Ba3BPS7 (Pnma): calculated and measured properties

Volume. Measurements give 25.57 Å³/atom (298 K, diffraction). Calculations give 25.55 Å³/atom with r²SCAN+rVV10.